PbSiGe2 [C2/m] by DFT-LDA => volume 24.5 Å³/atom
AlCdIr2 [Cmmm] by PET-OMat-S (machine-learned potential) => volume 15.4 Å³/atom
Cs2AuCl [Cmcm] by r²SCAN => volume 42.1 Å³/atom
CdHg2Zn2Se5 [I-4m2] by HSE => volume 26.7 Å³/atom
Br4Si [I-42m], under 2 GPa by r2SCAN+D3(BJ) => volume 28.7 Å³/atom; vs measured: Br4Si (P21/c) at ambient pressure: volume 33.91 Å³/atom (147 K, diffraction)
C15 LaRh2 by r²SCAN => volume 18.7 Å³/atom; vs measured: volume 18.63 Å³/atom (diffraction)
O2Sc2Si [I4/mmm] by GGA-PBEsol => volume 15.3 Å³/atom
HfNi2Ga [Fm-3m] by SevenNet-l3i5 (machine-learned potential) => volume 14.0 Å³/atom; vs measured: volume 13.81 Å³/atom (diffraction)
SrZrPd2 [P4/mmm], -1% biaxial strain in the (001) plane by rMS-RPBEl => volume 22.2 Å³/atom
Hf2N2S [Immm] by PET-MAD-S 1.6 (machine-learned potential) => volume 16.6 Å³/atom
hafnon (HfO4Si), +2% biaxial strain parallel to (001) by DFT-LDA => volume 10.8 Å³/atom; vs measured: unstrained HfO4Si (I41/amd): volume 10.73 Å³/atom (diffraction)
GaLa3O [Pm-3m] by r²SCAN => volume 25.1 Å³/atom
CaCuY2 [P4/mmm] by SevenNet-0 (machine-learned potential) => volume 28.4 Å³/atom
Zr2Co2Ag [Immm], +1.5% biaxial strain in the (001) plane by PET-OMat-S (machine-learned potential) => volume 16.8 Å³/atom
GeO4Ti [I-4m2], -3% biaxial strain parallel to (001) by SCAN+rVV10 => volume 10.7 Å³/atom
Mg2O4Si [P-3m1], -1.2% uniaxial strain parallel to [1-100] by SevenNet-l3i5 (machine-learned potential) => volume 10.7 Å³/atom; vs measured: unstrained Mg2O4Si (Pnma): volume 10.37 Å³/atom (298 K, diffraction)
KHBr2 [I4/mcm] by GGA-PBEsol => volume 27.1 Å³/atom
HgZnSTe [I212121], -0.75% uniaxial strain along [001] by vdW-DF3-opt2 => volume 27.0 Å³/atom
cubic CdO2, -1.2% biaxial strain parallel to (110) by HSE => volume 12.4 Å³/atom
Co2Si [Fm-3m], -1% biaxial strain parallel to (001) by GGA-PBEsol => volume 11.7 Å³/atom; vs measured: unstrained Co2Si (Pnma): volume 10.89 Å³/atom (diffraction)
BaO2 [C2/m] by GGA-PBEsol (remark: doubtful: it relaxed to a cell whose proportions differ from the given one's by over 8%) => volume 16.3 Å³/atom; vs measured: BaO2 (I4/mmm): volume 16.52 Å³/atom (diffraction)
moganite (SiO2) [C2/c] by TM => volume 12.0 Å³/atom; vs measured: volume 12.67 Å³/atom (298 K, diffraction)
InMgPt2 [Cmcm] by DFT-LDA => volume 16.0 Å³/atom
Cu3Au-type Pt3Ti, under 4 GPa by MS-PBEl => volume 14.6 Å³/atom; vs measured: Pt3Ti (Pm-3m) at ambient pressure: volume 14.80 Å³/atom (diffraction)